Computed values

GaBNAs (P-6m2, no. 187), external pressure of 0.5 GPa by LDA → calculated direct gap Eg,dir 0.333 eV
Ba3SnS4 (Pmm2), at 2 GPa by HSE → calculated direct gap Eg,dir 1.232 eV
NaRbZnS2 (P3m1, no. 156) by r2SCAN0 → calculated direct gap Eg,dir 3.003 eV
2H-copper(I) aluminate, biaxially strained by +2% in the (11-20) plane, cell otherwise fixed by GGA-PBEsol → calculated direct gap Eg,dir 2.320 eV
BeHg3TeS3 (R3m, no. 160), -2.4% uniaxial deformation along [1-100], cell otherwise fixed by DD-r2SCANH → calculated direct gap Eg,dir 1.349 eV
V4Co4SiGe3 (P-43m, no. 215), external pressure of 8 GPa by GW (G0W0 from PBEsol) → calculated direct gap Eg,dir 1.386 eV
TiSi2C3 (I-4m2, no. 119) by LDA → calculated direct gap Eg,dir 0.789 eV
CaZn2PCl3 (Pm, no. 6) by evGW0@r2SCAN → calculated direct gap Eg,dir 3.742 eV
orthorhombic barium silicide, -0.8% (010) biaxial strain by GLLB-SC → calculated direct gap Eg,dir 1.745 eV [experiment: BaSi2 (Pnma): smallest direct gap = 1.39 eV (film, 500 nm, 295 K, direct absorption edge from photocurrent spectrum)]
Sc5In3N8 (Pmmm) by r²SCAN → calculated direct gap Eg,dir 1.188 eV
CdZn5Te6 (R3m, no. 160) by LDA → calculated direct gap Eg,dir 0.817 eV
indium(II) telluride (R-3m, no. 166), -2.4% (0001) biaxial strain by PBE0 → calculated direct gap Eg,dir 1.987 eV [experiment: unstrained InTe (I4/mcm): band gap = 0.22 eV (polycrystal, optical absorption)]
K2PtH4 (I4/mmm) by v2-sregTM → calculated direct gap Eg,dir 2.690 eV
BiMoN3 (Cmcm, no. 63) by LDA (remark: doubtful: the gap is so narrow that the bands may be crossed or inverted) → calculated direct gap Eg,dir 1.061 eV
brownmillerite barium indium oxide by HSEsol+SOC → calculated direct gap Eg,dir 2.173 eV [experiment: optical gap = 2.94 eV (at an unstated temperature, by diffuse reflectance spectroscopy, on a polycrystal)]
dimagnesium silicate (P-3m1, no. 164), uniaxial strain ε = -2.4% along [1-100] by PBEsol+D3(BJ) → calculated direct gap Eg,dir 4.850 eV [experiment: unstrained Mg2SiO4 (Pnma): optical gap = 8.4 eV (optical absorption and reflectivity)]
Cd3Zn5S8 (P3m1, no. 156) by HSE → calculated direct gap Eg,dir 2.466 eV
Cd5S2Se2Te (R3m) by TM (remark: doubtful: the gap is so narrow that the bands may be crossed or inverted) → calculated direct gap Eg,dir 0.121 eV
CsGaPH (P3m1, no. 156) by M06 → calculated direct gap Eg,dir 2.792 eV
MgHfIrTl (F-43m, no. 216) by rSCAN → calculated direct gap Eg,dir 1.189 eV
Ge3SnO8 (P2/m, no. 10) by MS2 → calculated direct gap Eg,dir 1.643 eV
KClF2 (R-3m) by HSE → calculated direct gap Eg,dir 5.276 eV
BeCd4S5 (I-4m2) by HSE → calculated direct gap Eg,dir 2.409 eV
Li2TlPBr6 (R-3, no. 148) by LDA → calculated direct gap Eg,dir 2.122 eV
thallium tetrafluoroaluminate (P4/mmm, no. 123) by LDA → calculated direct gap Eg,dir 4.143 eV
2H-molybdenum(IV) telluride (P6_3/mmc, no. 194) by rev-vdW-DF2 → calculated direct gap Eg,dir 1.025 eV [experiment: smallest direct gap = 1.06 eV (spectroscopic ellipsometry)]
BaZnAsF (P4/nmm, no. 129), using the SrZnAsF cell parameters by PBEsol+D3(BJ) → calculated direct gap Eg,dir 0.157 eV
RbBiIn2Cl6 (R3, no. 146) by mBEEF → calculated direct gap Eg,dir 3.199 eV
stannite-type AZTS, +0.5% (001) biaxial strain by CAM-B3LYP → calculated direct gap Eg,dir 4.064 eV, elastic strain energy 0.246 meV/atom, average in-plane stress (tensile positive) 0.334 GPa
B2Al4AsSb5 (P3m1, no. 156), shear strain of +2.25% between the [0001] and [1-100] directions by HSE → calculated direct gap Eg,dir 0.382 eV
InAl3P2As2 (Amm2), +3.6% uniaxial strain along [100], other dimensions held by GGA-PBEsol → calculated direct gap Eg,dir 1.237 eV
SiN2 (Pa-3, no. 205), uniaxial strain ε = +1% along [110] by DD-RSH-CAM → calculated direct gap Eg,dir 8.145 eV